{"formula": "IrPtB2", "sg": "Pmma, No. 51", "xc": "DFT-r2SCAN", "V/N [Å³/atom]": 12.3}
{"formula": "Dy3CdO2(BH4)2Br4F", "sg": "P3, No. 143", "xc": "r²SCAN+rVV10", "V/N [Å³/atom]": 14.5}
{"formula": "LiZr2N3", "sg": "P-3m1, No. 164", "xc": "DFT-r2SCAN", "V/N [Å³/atom]": 11.9}
{"formula": "Tl31Ga(P2O7)8", "sg": "P3, No. 143", "case": "without spin polarization", "xc": "DFT-r2SCAN", "V/N [Å³/atom]": 16.8}
{"formula": "MnFe3BTe2Cl2", "sg": "P3m1, No. 156", "xc": "DFT-r2SCAN", "V/N [Å³/atom]": 20.5}
{"formula": "NaCu6O8", "sg": "Fm-3m, No. 225", "xc": "DFT-r2SCAN", "V/N [Å³/atom]": 12.3}
{"formula": "BaHfAu2Ga2", "sg": "P-6m2, No. 187", "xc": "r²SCAN+rVV10", "V/N [Å³/atom]": 22.5}
{"formula": "Sc4MgCl", "sg": "P-6m2, No. 187", "xc": "r²SCAN+rVV10", "V/N [Å³/atom]": 22.6}
{"formula": "RbNa2", "sg": "P6/mmm, No. 191", "xc": "DFT-r2SCAN", "V/N [Å³/atom]": 54.8}
{"formula": "Mg9Sb2Te6", "sg": "P-42m, No. 111", "xc": "r²SCAN+rVV10", "V/N [Å³/atom]": 31.9}
{"formula": "Sn3O4", "sg": "P42/mbc", "xc": "DFT-r2SCAN", "V/N [Å³/atom]": 16.7}
{"formula": "Pt2Ga3", "sg": "P-3m1, No. 164", "measured": "volume = 15.95 Å³/atom (diffraction)", "xc": "r²SCAN+rVV10", "V/N [Å³/atom]": 16.2}
{"formula": "tetragonal Nb5Ge3", "xc": "DFT-PBEsol", "V/N [Å³/atom]": 16.3}
{"formula": "ZnGaAlTeSe3", "sg": "P1, No. 1", "xc": "r²SCAN+rVV10", "V/N [Å³/atom]": 25.4}
{"formula": "RhIn3", "sg": "P4_2/mnm, No. 136", "xc": "DFT-r2SCAN", "V/N [Å³/atom]": 22.2}
{"formula": "K3Na3Bi7Te14", "sg": "R-3, No. 148", "xc": "r²SCAN+rVV10", "V/N [Å³/atom]": 35.1}
{"formula": "Hf4In2C3", "sg": "P-3m1, No. 164", "xc": "DFT-r2SCAN", "V/N [Å³/atom]": 16.1}
{"formula": "NaTa12Nb4W5TeSe", "sg": "P4/nmm", "xc": "DFT-r2SCAN", "V/N [Å³/atom]": 18.2}
{"formula": "SrBi2O4", "sg": "I4/mmm, No. 139", "xc": "r²SCAN+rVV10", "V/N [Å³/atom]": 17.4}
{"formula": "Hf3Pt2B4", "sg": "Immm, No. 71", "xc": "DFT-r2SCAN", "V/N [Å³/atom]": 12.3}
{"formula": "Na2Ti4O9", "sg": "P-3c1, No. 165", "xc": "r²SCAN+rVV10", "V/N [Å³/atom]": 11.3}
{"formula": "SmAgTiO4", "sg": "P-421m", "xc": "DFT-r2SCAN", "V/N [Å³/atom]": 12.8}
{"formula": "ZrI2", "sg": "P6_3/mmc, No. 194", "measured": "ZrI2 (P21/m): volume = 31.61 Å³/atom (diffraction)", "xc": "rev-vdW-DF2", "V/N [Å³/atom]": 30.5}
{"formula": "WPN", "sg": "Pnma, No. 62", "xc": "DFT-HSE06", "V/N [Å³/atom]": 12.2}
{"formula": "Ga11N11HF", "sg": "Pmn2_1, No. 31", "xc": "HSE06+D3", "V/N [Å³/atom]": 10.9}
{"formula": "AgCuBeSiTe4", "sg": "I-4, No. 82", "xc": "HSE06+D3", "V/N [Å³/atom]": 25.2}
{"formula": "Rb12Zn17GeS24", "sg": "C2, No. 5", "xc": "DFT-r2SCAN", "V/N [Å³/atom]": 24.2}
{"formula": "MnN", "sg": "P63/mmc", "xc": "DFT-r2SCAN", "V/N [Å³/atom]": 10.7}
{"formula": "Ti5Si3B", "sg": "P6_3/mcm, No. 193", "xc": "DFT-r2SCAN", "V/N [Å³/atom]": 13.9}
{"formula": "SrZn13S14", "sg": "P3, No. 143", "xc": "r²SCANh", "V/N [Å³/atom]": 20.5}
{"formula": "AgAuSc2O4", "sg": "P-6m2", "xc": "DFT-HSE06", "V/N [Å³/atom]": 13.8}
{"formula": "PbLa31O32Se8S16", "sg": "Pmm2, No. 25", "xc": "DFT-r2SCAN", "V/N [Å³/atom]": 20.5}